Calculated properties

Within HSE, BeZnS2 [P3m1] (under -3% of biaxial strain in the (0001) plane) is found to have a computed widest band gap in the vicinity of the Fermi level of 4.110 eV and a computed HOMO-LUMO gap of 4.110 eV.
Sn₂AsP [P4/mmm, tetragonal] was studied in GGA-PBE, where its bulk modulus K equals 68 GPa.
A sheet of hexagonal GaTe [P63/mmc] (1 layer) was studied in LDA, where its ΔH_f equals -0.26 eV atom⁻¹.
WMoN₂ [Imm2, orthorhombic] was studied in r²SCAN+rVV10, where its computed VBM–CBM gap equals 0.00 eV.
Experiment gives SnO2 (Pbcn) a band gap of 3.74 eV (film, optical transmission). A (001)-oriented surface of scrutinyite-type SnO₂ (13.1 Å slab) was studied in HSE06@PBE, where its computed VBM–CBM gap equals 2.11 eV.
Within r²SCAN, a (010)-oriented surface of GeSi₂C₂Sn [Cm, monoclinic] (3.4 Å slab) is found to have a computed VBM–CBM gap of 1.58 eV.
Within GGA-PBEsol, the (100) surface of stishovite (SiO2) [P42/mnm] (14.7 Å film) is found to have a mean nearest-neighbour distance of 1.748 Å, a separation of the film's two opposite outermost atomic planes of 14.39 Å and a shortest interatomic distance of 1.692 Å.
A (001)-oriented surface of LuN [Fm3̄m, cubic] (7.0 Å slab) was studied in GGA-PBEsol, where its EA equals 3.07 eV.
Within MACE-MPA-0 (machine-learned potential), a neutral Si vacancy in Zn₂SiO₄-II (28-atom supercell, elemental reference states) is found to have a ΔE_f of 14.24 eV.
Within r²SCAN, BaCaHf₂O₆ [I4̄2m, tetragonal] (remark: doubtful) is found to have a ΔH_f of -3.70 eV atom⁻¹.
A neutral Zr vacancy in Cd2ZrO4 [Fd-3m] (28-atom cell) was studied in GGA-PBE, where its computed widest band gap in the vicinity of the Fermi level equals 1.566 eV and its computed HOMO-LUMO gap equals 0.000 eV.
A (111)-oriented surface of fluorite-type NiSi₂ (15.7 Å slab) was studied in LDA (remark: doubtful: it includes the strain energy of another functional's geometry), where its surface energy equals 1.31 J/m².
Within GGA-PBEsol, a (001)-oriented surface of wolframite NiWO₄ (7.4 Å slab) is found to have an EA of 6.04 eV.
A two-dimensional structure of WSSe [P3̄m1, trigonal] (4-layer stack) was studied in vdW-DF-cx, where its EA equals 3.75 eV.
chalcopyrite LiAlTe₂ was studied in MS2, where its computed VBM–CBM gap equals 2.66 eV.
A neutral P vacancy in Al₄PAs₃ [Pmm2, orthorhombic] (supercell of 32 atoms) was studied in r²SCAN, where its computed widest band gap in the vicinity of the Fermi level equals 0.849 eV and its computed HOMO-LUMO gap equals 0.082 eV.
Within GGA-PBE, Se incorporated on the As sublattice in In₃NAsSb [P3m1, trigonal] (sublattice concentration 1/4) is found to have a unit-cell parameter a of 4.184 Å, a unit-cell parameter c of 10.73 Å, a mean dopant–neighbour distance over the 4 closest atoms of 2.745 Å and a change in cell volume per atom of 1.351 %.
Measurements on PtS2 (P-3m1) find a band gap of 0.95 eV. PtS2 [P-3m1] was studied in rev-vdW-DF2, where its computed VBM–CBM gap equals 0.37 eV.
SbI₃Cl₅F₃ [P1, triclinic] was studied in r²SCAN+D3(BJ)-ATM (remark: doubtful: the cell and its end members may not have kept one structure), where its energy relative to the composition-weighted average of SbI₃Cl₈ and SbI₃F₈ in their P1̄ forms equals 31.25 meV/atom.
Within PET-OMat-S (machine-learned potential), Pb3Sn2Se5 [C2/m] is found to have a cell volume per atom of 29.1 A^3/atom.
Within MACE-MPA-0 (machine-learned potential), InGaScAlO6 [Cm] is found to have an isotropic shear modulus μ (Hill approximation) of 65.29 GPa, a polycrystalline Young's modulus (Hill) of 169.4 GPa, a maximum phonon frequency at Γ (simulation cell) of 708.8 cm^-1, a polycrystalline Poisson's ratio ν (Hill average) of 0.297, a longitudinal wave velocity of the polycrystalline aggregate of 6.858 km s⁻¹ and a v_t (polycrystal) of 3.684 km s⁻¹.
Within PBEsol+D3(BJ), a sheet of AlCl3 (under +1% of biaxial strain in its plane) is found to have an EA of 2.38 eV.
Within GGA-PBE, Bi incorporated on the Cd sublattice in Mg₂CdZnO₄ [R3m, rhombohedral] (sublattice concentration 1/4) is found to have a unit-cell parameter a of 3.123 Å, a unit-cell parameter c of 31.37 Å, a mean dopant–neighbour distance over the 6 closest atoms of 2.426 Å and a change in cell volume per atom of 2.860 %.
The (11-20) surface of GeSi3 [P3m1] (5.8 Å film, hydrogen-capped) was studied in GGA-PBEsol, where its EA equals 3.05 eV.